Calculated properties

formula, symmetry, case, theory, remark, result, lab value
fluorite-type LuH2, Fm-3m, "neutral Lu vacancy, 24-atom cell, Lu-rich", PET-MAD-S 1.6 (machine-learned potential), -, formation enthalpy 1.92 eV, -
anhydrite (CaSO4), -, "(100) face, 3.5 Å thick film", DFT (LDA), doubtful: it includes the strain energy of another functional's geometry, surface energy per unit area 0.49 J m-2, -
trigonal RuCu2Al6, "P-3m1, No. 164", "Pd_Ru defect, 1-in-4 replacement", DFT-PBE, -, electronic DOS in a window of about ±0.4 eV centered on the Fermi energy 0.359 states/eV per atom, -
tetragonal Ag2AlGaS4, "I-4, No. 82", "Al_Ga^× defect, calculated in a cell of 32 atoms", WC, -, computed max. energy gap near EF 1.486 eV; computed electronic gap between occupied and empty levels 1.486 eV, -
hexagonal Hf12CoAgBi4, "P-62m, No. 189", -, MS2, -, electronic DOS in a window of about ±0.4 eV centered on the Fermi energy 0.580 states/eV per atom, -
cubic Na2CdPb, "F-43m, No. 216", -, PET-OMat-S (machine-learned potential), -, volume 26.5 A^3/atom, volume 25.22 Å³/atom (diffraction)
Pt, Fm-3m, "neutral N interstitial, 27-atom cell", DFT-PBE, doubtful, electronic DOS in a window of about ±0.4 eV centered on the Fermi energy 1.331 states/eV per atom, -
cubic BaSrHf2O6, "Fm-3m, No. 225", -, MACE-MPA-0 (machine-learned potential), -, Voigt–Reuss–Hill shear modulus 98.65 GPa; Hill-averaged Young's modulus 246.1 GPa; second-order elastic constant C11 316.9 GPa; second-order elastic constant C12 84.75 GPa; second-order elastic constant C44 88.49 GPa; maximum zone-centre vibrational frequency of the computational cell 794.1 cm^-1, -
L12 PtNi3, Pm-3m, "(111) surface, 6.3 Å film", DFT-PBE, -, WF 5.15 eV, -
tetragonal CuAgIn2Se4, "I-4, No. 82", -, DFT (LDA), -, K0 64 GPa, -
Ga5Al2P2As5, Cm, "neutral Ga vacancy (site 5 of 5), 42-atom cell, from the pure elements", DFT-PBE, -, formation enthalpy 3.93 eV, -
InGaPAs, P3m1, "(11-20) surface, 4.1 Å film", DFT-PBEsol, -, computed smallest valence-to-conduction band gap at the same k-point 1.879 eV, -
beta-tin-type InSb, -, "(100) face, 14.5 Å thick film", CHGNet 0.3.0 (machine-learned potential), -, surface energy per unit area 0.12 J m-2, -
beta-Mg2Si, -, -, WC, -, volume 21.4 A^3/atom, volume 21.34 Å³/atom (diffraction)
rhombohedral BiSbSe2Te, "R3m, No. 160", "2D sheet, 2 monolayers", PBE+D3(BJ), -, cleavage energy 0.42 J m-2, -
SbI3, -, 2D sheet, DFT (r2SCAN), -, electron affinity 3.92 eV, -
trigonal SnSi5C6, "P3m1, No. 156", "v_Si^× defect (site 1 of 5), 48-atom supercell, elemental reference states", DFT (LDA), doubtful: it includes the strain energy of another functional's geometry, formation enthalpy 7.16 eV, -
orthorhombic CeIr2Si2, "Cmme, No. 67", "Ga_Si defect (5-fold site), 1-in-12 replacement", DFT (LDA), -, electronic DOS in a window of about ±0.4 eV centered on the Fermi energy 1.189 states/eV per atom; spin polarization P close to the Fermi level 8.66 %; highest spin magnetic moment among all atomic sites 0.136 Bohr magnetons, -
C40 TaSi2, "P6_222, No. 180", "(0001) face, 13.1 Å thick film", DFT-PBE, -, WF 4.38 eV, TaSi2 (P6222): work function 4.71 eV (298 K)
rock-salt TlBr, "Fm-3m, No. 225", "(001) face, 10.2 Å thick film", DFT-PBE, -, surface energy per unit area 0.07 J m-2, -
AuGaTe2, P3m1, "(11-20) surface, 6.6 Å film", optB88-vdW, -, ionization energy 5.19 eV, -
rhombohedral GeSiCSn, "R3m, No. 160", "(11-20) face, 5.6 Å thick film", DFT-PBE, -, electronic DOS in a window of about ±0.2 eV centered on the Fermi energy 0.426 states/eV per atom, -
tetragonal MgC2, "I4/mmm, No. 139", -, DFT-PBE, -, computed smallest valence-to-conduction band gap at the same k-point 3.507 eV, -
SnGeHf2O6, -, "Nb_Hf defect in a sheet, 1-in-6 replacement", DFT (LDA), doubtful, WF 3.90 eV, -
orthorhombic TiNbB2, "Amm2, No. 38", "H_i^× defect, 28-atom supercell, elemental reference states", DFT-PBEsol, -, formation enthalpy -0.36 eV, -
rhombohedral InGaSeTe, "R3m, No. 160", "2D sheet, 2 monolayers", HSE06@PBE, doubtful, electron affinity 3.46 eV, -
α-MoSi2, -, "(110) face, 9.1 Å thick film", DFT-PBE, -, WF 4.19 eV, MoSi2 (I4/mmm): work function 4.73 eV
In, Cmce, "(001) surface, 12.6 Å film", PBE+D3(BJ), doubtful: it includes the strain energy of another functional's geometry, surface energy per unit area 0.53 J m-2, "In (phase not stated): mean surface energy 0.674 J/m² (high temperature, printed temperature unit doubtful)"
orthorhombic SnO, "Pmn2_1, No. 31", "2D sheet, 2 monolayers", optB88-vdW, -, electron affinity 3.14 eV, "SnO (P4/nmm): electron affinity 3.8 eV (printed film about 4 nm thick, UPS)"
TiPtSi2, Pmn21, "(010) surface, 10.9 Å film", DFT-PBEsol, -, electronic DOS in a window of about ±0.2 eV centered on the Fermi energy 0.553 states/eV per atom, -
tetragonal Cd2ZnSSe2, "I-4m2, No. 119", "(100) face, 8.4 Å thick film", DFT (r2SCAN), -, ionization energy 5.99 eV, -
rhombohedral LiBiO3, "R-3, No. 148", "v_Bi^× defect, 40-atom supercell, elemental reference states", DFT-PBEsol, -, formation enthalpy 10.13 eV, -